Al2CO (space group Pna21, #33) / PBE / volume 11 Å³ per atom
NaTmMg2Pb4 (space group I4/mmm, #139) / r²SCAN / volume 26 Å³ per atom
Hf7Sn3O20 (space group P2/c, #13) / r²SCANh / volume 12 Å³ per atom
Zn2NiF6 (space group P-31m, #162) / r²SCAN+rVV10 / volume 11 Å³ per atom
SrCaCu2O4 (space group P4/mmm, #123) / r²SCAN / volume 12 Å³ per atom
LaGaAl3 (space group I4mm, #107) / r²SCAN / volume 21 Å³ per atom
Cs3YBr6 (space group P21/c, #14) / r²SCAN+rVV10 / volume 42 Å³ per atom
TaRhP (space group Pnma, #62) / r²SCAN / volume 14 Å³ per atom
Sn2P2S6 (space group Cc, #9) / r²SCAN+rVV10 / volume 24 Å³ per atom [measured: Sn2P2S6 (P21/c): volume 22.66 Å³/atom (diffraction)]
NaCrO2 (space group P63mc, #186) / PBE / volume 10 Å³ per atom
BaRuRhSb2 (space group P4/nmm) / r²SCAN / volume 25 Å³ per atom
USi (space group Cmcm, #63) / r²SCAN / volume 20 Å³ per atom
Li2MgV3O8 (space group P4332, #212) / r²SCAN / volume 10 Å³ per atom
K2CoO3 (space group Imm2) / r²SCAN+U / volume 18 Å³ per atom
BeAl2O4 (space group P-3m1, #164) / PBE0 / volume 8 Å³ per atom [measured: BeAl2O4 (Pnma): volume 8.16 Å³/atom (diffraction)]
LaMnCuGe2 (space group Cccm, #66) / r²SCAN / volume 19 Å³ per atom
Ca(ClO4)2 (space group I-4) / r²SCAN / volume 13 Å³ per atom [measured: Ca(ClO4)2 (Pbca): volume 13.46 Å³/atom (295 K, diffraction)]
Re4CoIr (space group Amm2, #38) / r²SCAN / volume 14 Å³ per atom
CeFe2B2C (space group I4/mmm, #139) / r²SCAN / volume 12 Å³ per atom
PdPtF6 (space group R-3, #148) / r²SCAN / volume 13 Å³ per atom [measured: volume 13.11 Å³/atom (diffraction)]
C20Sb3O2F5 (space group P1, #1) / r²SCAN+rVV10 / volume 13 Å³ per atom
LiZrPb (space group P63/mmc) / r²SCAN / volume 20 Å³ per atom
LaPd2Al3 (space group Cmcm) / r²SCAN / volume 19 Å³ per atom [measured: LaPd2Al3 (P6/mmm): volume 18.51 Å³/atom (diffraction)]
Ba2PtO2 (space group I4/mmm, #139) / HSE06 / volume 20 Å³ per atom
LaNbO3 (space group Pnma) / r²SCAN / volume 13 Å³ per atom
ZrFeIr2Pt2 (space group I4/mmm, #139) / r²SCAN / volume 15 Å³ per atom
Ni(OH)3·H2O (space group C2, #5) / r²SCAN+U+rVV10 / volume 7 Å³ per atom
NaLaS2 (space group P21/c) / r²SCAN / volume 24 Å³ per atom
Mg2Co12P7 (space group P-6, #174) / r²SCAN / volume 11 Å³ per atom [measured: volume 11.74 Å³/atom (diffraction)]
Mg2Ir3Ga (space group P-3m1, #164) / r²SCAN / volume 14 Å³ per atom
AgZnF5 (space group C2/c, #15) / r²SCAN / volume 14 Å³ per atom
Tl2Ag2SiS4 (space group C2/c, #15) / r²SCAN+rVV10 / volume 23 Å³ per atom